DFT results

[GGA-PBEsol] InAlPAs (Pmm2), uniaxially strained by -0.5% along [001]: lattice parameter along the a axis = 4.074 Å, unit cell dimension b = 4.101 Å, cell length c = 5.743 Å, calculated density = 4.287 g/cm3, mean nearest-neighbour distance = 2.450 Å, minimum first-shell coordination distance d_min of As = 2.459 Å
[r²SCAN] In6Se7 (P21/m), uniaxially strained by +0.8% along [010]: lattice parameter along the a axis = 9.513 Å, unit cell dimension b = 4.129 Å, cell length c = 17.86 Å, calculated density = 5.988 g/cm3, mean nearest-neighbour distance = 2.726 Å, minimum first-shell coordination distance d_min of Se = 2.652 Å; vs experiment: In6Se7 (P21/m): a = 9.433 Å (on the paper's own axes)
[GGA-PBEsol] Ru2CoIrSi8 (R3m): lattice parameter along the a axis = 3.800 Å, cell length c = 41.16 Å, calculated density = 6.562 g/cm3, mean nearest-neighbour distance = 2.374 Å
[GGA-PBE] EuPbTe2 (R-3m): lattice parameter along the a axis = 4.647 Å, cell length c = 22.86 Å, calculated density = 7.159 g/cm3, mean nearest-neighbour distance = 3.285 Å, minimum first-shell coordination distance d_min of Pb = 3.302 Å, maximum first-shell bond length around lead = 3.302 Å